{"formula": "monoclinic Al2 Cu1 Ti1", "sg": "Cm", "case": "tungsten replacing titanium, site fraction 1/9", "xc": "DFT (PBEsol)", "density of states within about 0.4 eV of the Fermi level [states/eV per atom]": 0.629}
{"formula": "orthorhombic C2 N3 Nb4 V1", "sg": "Amm2", "case": "neutral niobium vacancy (site 2 of 4), 50 atoms per supercell", "xc": "SCAN+rVV10", "density of states within about 0.4 eV of the Fermi level [states/eV per atom]": 0.502}
{"formula": "Ni9ZnSb2", "sg": "P4/mmm", "xc": "DFT (PBEsol)", "density of states within about 0.4 eV of the Fermi level [states/eV per atom]": 0.828, "spin polarisation near the Fermi level [%]": -6.32, "largest spin moment on one atom [μB]": 0.162}
{"formula": "C15 TiCo2", "case": "beryllium replacing cobalt, 6.25% Be doping", "xc": "MS-PBEl", "density of states within about 0.4 eV of the Fermi level [states/eV per atom]": 1.268}
{"formula": "WMo5Al2", "sg": "P-4m2", "case": "neutral Mo vacancy (site 1 of 2), 32-atom cell", "xc": "HSE06 hybrid DFT", "density of states within about 0.4 eV of the Fermi level [states/eV per atom]": 0.391}
{"formula": "tetragonal Si1 Zr2", "sg": "I4/mcm", "case": "nickel replacing zirconium, site fraction 1/16", "xc": "r²SCAN+rVV10", "density of states within about 0.4 eV of the Fermi level [states/eV per atom]": 0.620}
{"formula": "orthorhombic Mg1 Mn1 Sn4", "sg": "Fmmm", "case": "neutral manganese self-interstitial, 24 atoms per supercell", "xc": "HSE06 hybrid DFT", "density of states within about 0.4 eV of the Fermi level [states/eV per atom]": 0.389, "spin polarisation near the Fermi level [%]": -1.27, "net spin moment of the cell [μB]": 3.968, "largest spin moment on one atom [μB]": 4.082}
{"formula": "Pt3In2", "sg": "P63/mmc", "case": "Ta substituting for In (site 2 of 3), 1 in 16", "xc": "HSE06 hybrid DFT", "density of states within about 0.4 eV of the Fermi level [states/eV per atom]": 0.205}
{"formula": "tetragonal Ga1 Ir4 Mg1 Zn2", "sg": "P4/mmm", "case": "neutral gallium on the zinc site (site 2 of 2), 32 atoms per supercell", "xc": "HSE06 hybrid DFT", "density of states within about 0.4 eV of the Fermi level [states/eV per atom]": 0.257}
{"formula": "trigonal Hf1 Pt1 Se2 Te2", "sg": "P-3m1", "case": "neutral selenium on the tellurium site, 24 atoms per supercell", "xc": "DFT-LDA", "density of states within about 0.4 eV of the Fermi level [states/eV per atom]": 0.208}
{"formula": "trigonal Mo2 Nb2 S7 Se1", "sg": "P3m1", "xc": "rev-vdW-DF2", "density of states within about 0.4 eV of the Fermi level [states/eV per atom]": 0.374}
{"formula": "tetragonal Al3 Ca2 Ga4 Zn1", "sg": "P-4m2", "case": "silver replacing zinc, site fraction 1/4", "xc": "r2SCAN meta-GGA", "density of states within about 0.4 eV of the Fermi level [states/eV per atom]": 0.208}
{"formula": "tetragonal Co1 Fe3 Ni12", "sg": "P4/mmm", "case": "copper replacing nickel (site 1 of 5), 8.33% Cu doping", "xc": "PBEsol+SOC", "density of states within about 0.4 eV of the Fermi level [states/eV per atom]": 1.071, "net spin moment of the cell [μB]": 17.07, "largest spin moment on one atom [μB]": 2.836, "largest orbital moment on one atom, in size [μB]": 0.114}
{"formula": "auricupride (AuCu3)", "case": "ruthenium replacing copper, site fraction 1/24", "xc": "DFT (PBEsol)", "density of states within about 0.4 eV of the Fermi level [states/eV per atom]": 0.369}
{"formula": "cubic Rh3 Ti1", "sg": "Pm-3m", "case": "arsenic replacing titanium, site fraction 1/8", "xc": "optPBE-vdW", "density of states within about 0.4 eV of the Fermi level [states/eV per atom]": 0.849}
{"formula": "trigonal Nb1 P1 V1", "sg": "P31m", "xc": "r2SCAN meta-GGA", "density of states within about 0.4 eV of the Fermi level [states/eV per atom]": 0.607}
{"formula": "hexagonal Sc1 Si1 Zr1", "sg": "P-62m", "case": "neutral zirconium on the silicon site (next to 6 Sc and 3 Zr), 27 atoms per supercell", "xc": "HSE06 hybrid DFT", "density of states within about 0.4 eV of the Fermi level [states/eV per atom]": 0.683}
{"formula": "monoclinic As2 Bi1 La4 Sb1", "sg": "P2/m", "case": "neutral lanthanum vacancy (next to 3 As, 2 Bi and 1 Sb), 32 atoms per supercell", "xc": "MGGAC", "density of states within about 0.4 eV of the Fermi level [states/eV per atom]": 0.313}
{"formula": "tetragonal Mn3 N2", "sg": "I4/mmm", "xc": "r2SCAN meta-GGA", "density of states within about 0.4 eV of the Fermi level [states/eV per atom]": 0.426, "largest spin moment on one atom [μB]": 3.269, "experiment": "ordered moment 3.4 μB (for Mn, 11 K, neutron powder diffraction)"}
{"formula": "orthorhombic Hf1 Si8 Ti2 Zr1", "sg": "Pmm2", "case": "neutral titanium vacancy (site 1 of 2), 48 atoms per supercell", "xc": "r2SCAN meta-GGA", "density of states within about 0.4 eV of the Fermi level [states/eV per atom]": 0.231}
{"formula": "Pt2CuAl", "sg": "P4/mmm", "case": "Ge substituting for Cu, 1 in 8", "xc": "DFT (PBEsol)", "density of states within about 0.4 eV of the Fermi level [states/eV per atom]": 0.235}
{"formula": "tetragonal B4 Co4 Mg1 Sc1", "sg": "P4/mmm", "case": "neutral scandium vacancy, 40 atoms per supercell", "xc": "TM", "density of states within about 0.4 eV of the Fermi level [states/eV per atom]": 0.395}
{"formula": "trigonal Hf1 N4 Nb2 Zr1", "sg": "P3m1", "xc": "mBEEF", "density of states within about 0.4 eV of the Fermi level [states/eV per atom]": 0.266}
{"formula": "rhombohedral Al4 Mn1 Pt2", "sg": "R-3m", "case": "neutral aluminum self-interstitial, 28 atoms per supercell", "xc": "PBEsol+SOC", "density of states within about 0.4 eV of the Fermi level [states/eV per atom]": 0.563, "net spin moment of the cell [μB]": 6.99, "largest spin moment on one atom [μB]": 2.408, "largest orbital moment on one atom, in size [μB]": 0.043}
{"formula": "orthorhombic Cr5 V1", "sg": "Cmmm", "xc": "r2SCAN meta-GGA", "density of states within about 0.4 eV of the Fermi level [states/eV per atom]": 0.562}
{"formula": "tetragonal Au1 Pd1 Sn4", "sg": "P4/mmm", "case": "cadmium replacing tin, 25% Cd doping", "xc": "vdW-DF", "density of states within about 0.4 eV of the Fermi level [states/eV per atom]": 0.425}
{"formula": "W3P2N", "sg": "R32", "xc": "WC", "density of states within about 0.4 eV of the Fermi level [states/eV per atom]": 0.536}
{"formula": "monoclinic Ge3 Ni1 Pt5", "sg": "Cm", "case": "neutral germanium on the platinum site (site 3 of 3), 27 atoms per supercell", "xc": "r²SCAN+SOC", "density of states within about 0.4 eV of the Fermi level [states/eV per atom]": 0.280}
{"formula": "Cu6InO8", "sg": "Fm-3m", "xc": "HSE06 hybrid DFT", "density of states within about 0.4 eV of the Fermi level [states/eV per atom]": 0.325}
{"formula": "tetragonal Pt9 Ti2 Zr1", "sg": "P4/mmm", "case": "tantalum replacing titanium, site fraction 1/4", "xc": "SCAN+rVV10", "remark": "doubtful: the average over energy may be far from the value at the Fermi level itself, and can even change the other way", "density of states within about 0.4 eV of the Fermi level [states/eV per atom]": 0.674}
{"formula": "orthorhombic La4 S2 Sb1 Se1", "sg": "Pmmm", "xc": "vdW-DF2", "density of states within about 0.4 eV of the Fermi level [states/eV per atom]": 0.619}
{"formula": "hexagonal Sn1 Ti2", "sg": "P63/mmc", "xc": "DFT-LDA", "density of states within about 0.4 eV of the Fermi level [states/eV per atom]": 0.885}